Simulation summary

## Al$_3$W$_4$ (I4/mmm)
PBEsol results
remark: without LO-TO splitting
highest Γ-point phonon frequency: 375 cm⁻¹

## Co$_2$RbP$_2$ (I4/mmm)
BLYP results
remark: without LO-TO splitting
highest Γ-point phonon frequency: 355 cm⁻¹

## InGaSTe2 (Cc)
r2SCAN results
remark: without LO-TO splitting
highest Γ-point phonon frequency: 369 cm⁻¹

## VCo$_2$Si$_3$ (P$\bar{4}$m2)
PET-OMat-S (machine-learned potential) results
remark: without LO-TO splitting
highest Γ-point phonon frequency: 378 cm⁻¹

## Rh$_3$BaB$_2$ (P6/mmm), -1% isotropic strain within the (0001) plane
PBEsol results
remark: without LO-TO splitting
highest Γ-point phonon frequency: 555 cm⁻¹

## Sn$_3$Si$_2$Ge (Imm2), -0.5% isotropic strain within the (001) plane
GFN1-xTB (tight binding) results
remark: without LO-TO splitting
highest Γ-point phonon frequency: 396 cm⁻¹

## Sn$_3$TeSe$_5$ (R3), +1.5% (0001) biaxial strain, out-of-plane dimension fixed
LDA results
remark: without LO-TO splitting
highest Γ-point phonon frequency: 228 cm⁻¹

## PdY$_3$Mg$_3$Si$_2$ (P$\bar{6}$2m)
PET-OMat-S (machine-learned potential) results
remark: without LO-TO splitting
highest Γ-point phonon frequency: 295 cm⁻¹

## Rh$_2$Ru$_4$WTa (C2/m)
PBEsol results
remark: without LO-TO splitting
highest Γ-point phonon frequency: 266 cm⁻¹

## GaAl$_2$B$_6$ (R$\bar{3}$m)
r2SCAN results
remark: without LO-TO splitting
highest Γ-point phonon frequency: 958 cm⁻¹

## Mg2CuAlSe4 (I-42m), -1.5% biaxial strain in the (100) plane
r2SCAN results
remark: without LO-TO splitting
highest Γ-point phonon frequency: 355 cm⁻¹

## ordered PbHf$_{0.5}$Ti$_{0.5}$O$_3$ (Imm2)
r2SCAN results
remark: without LO-TO splitting
highest Γ-point phonon frequency: 797 cm⁻¹

## CaLa2Ir (R3m), at 2 GPa
r2SCAN results
remark: without LO-TO splitting
highest Γ-point phonon frequency: 141 cm⁻¹

## RhYC$_2$ (Amm2), ε_[010] = -1%, uniaxial
PBEsol results
remark: without LO-TO splitting
highest Γ-point phonon frequency: 1414 cm⁻¹

## ordered PbSe$_{0.5}$Te$_{0.5}$ (Pmm2), ε_[010] = +2.4%, uniaxial
HSE06 results
remark: without LO-TO splitting
highest Γ-point phonon frequency: 94 cm⁻¹

## SnAg$_2$BeS$_4$ (I$\bar{4}$2m)
r2SCAN results
remark: without LO-TO splitting
highest Γ-point phonon frequency: 540 cm⁻¹

## NbPtAl2 (P4/mmm), +0.75% uniaxial strain along [001]
r2SCAN results
remark: without LO-TO splitting
highest Γ-point phonon frequency: 341 cm⁻¹

## ordered W$_{0.25}$Mo$_{0.75}$SSe$_{0.5}$Te$_{0.5}$ (P3m1)
r2SCAN+D3(BJ) results
remark: without LO-TO splitting
highest Γ-point phonon frequency: 452 cm⁻¹

## Sn$_2$Co$_2$LaB (P4/mmm), constrained to the LaCo$_2$Ga$_2$B lattice
PBEsol results
remark: without LO-TO splitting
highest Γ-point phonon frequency: 540 cm⁻¹

## GaAgBaGe$_2$ (I$\bar{4}$m2)
PBEsol results
remark: without LO-TO splitting
highest Γ-point phonon frequency: 210 cm⁻¹

## CuPt$_2$Ti (I4/mmm)
EAM (force field) results
remark: without LO-TO splitting
highest Γ-point phonon frequency: 273 cm⁻¹

## Au$_3$Na$_2$KP$_2$ (R$\bar{3}$m)
PET-MAD-S 1.6 (machine-learned potential) results
remark: without LO-TO splitting
highest Γ-point phonon frequency: 342 cm⁻¹

## Zn$_5$CdS$_4$Se$_2$ (P3m1)
PET-OMat-S (machine-learned potential) results
remark: without LO-TO splitting
highest Γ-point phonon frequency: 323 cm⁻¹

## 3R-NbS2 (R3m), +2.25% shear strain between [11-20] and [1-100]
optB88-vdW results
remark: without LO-TO splitting
highest Γ-point phonon frequency: 376 cm⁻¹
measured: unstrained NbS2 (3-layer polytype, R3m): highest zone-centre phonon = 450 cm⁻¹ (Raman spectroscopy)

## Mo$_3$Nb$_2$Ti (Cmmm)
PBEsol results
remark: without LO-TO splitting
highest Γ-point phonon frequency: 249 cm⁻¹

## AgCuZnSiSe4 (I-4), +1% biaxial strain in the (100) plane, other dimensions held
PET-MAD-S 1.6 (machine-learned potential) results
remark: without LO-TO splitting
highest Γ-point phonon frequency: 384 cm⁻¹

## GaAl3P3Sb (Cm), at 2 GPa
PET-OMat-S (machine-learned potential) results
remark: without LO-TO splitting
highest Γ-point phonon frequency: 425 cm⁻¹

## ordered ZnS$_{0.6}$Se$_{0.2}$Te$_{0.2}$ (R3m)
Stillinger-Weber (force field) results
remark: without LO-TO splitting
highest Γ-point phonon frequency: 450 cm⁻¹

## Cd$_5$OSe$_4$ (I$\bar{4}$m2)
PBEsol results
remark: without LO-TO splitting
highest Γ-point phonon frequency: 340 cm⁻¹

## HfZrO4 (P2/c)
PBEsol results
remark: without LO-TO splitting
highest Γ-point phonon frequency: 793 cm⁻¹

## ordered Mg$_2$Sn$_{0.5}$Ge$_{0.5}$O$_4$ (P3m1)
MACE-MPA-0 (machine-learned potential) results
remark: without LO-TO splitting
highest Γ-point phonon frequency: 709 cm⁻¹

## GaSb (gallium antimonide)
PET-MAD-S 1.6 (machine-learned potential) results
remark: without LO-TO splitting
highest Γ-point phonon frequency: 221 cm⁻¹
measured: highest zone-centre phonon = 226 cm⁻¹ (by Raman scattering, on a bulk sample)